| formula | space group | system | measured | functional | mean atomic volume [A^3/atom] |
|---|---|---|---|---|---|
| orthorhombic CaBr2 | - | +2.4% biaxial strain in the (100) plane | unstrained CaBr2 (Pnnm): volume 32.74 Å³/atom (diffraction) | vdW-DF-cx | 33 |
| Pb2HfTiO6 | P4mm | -2% biaxial strain in the (001) plane | - | PBE | 14 |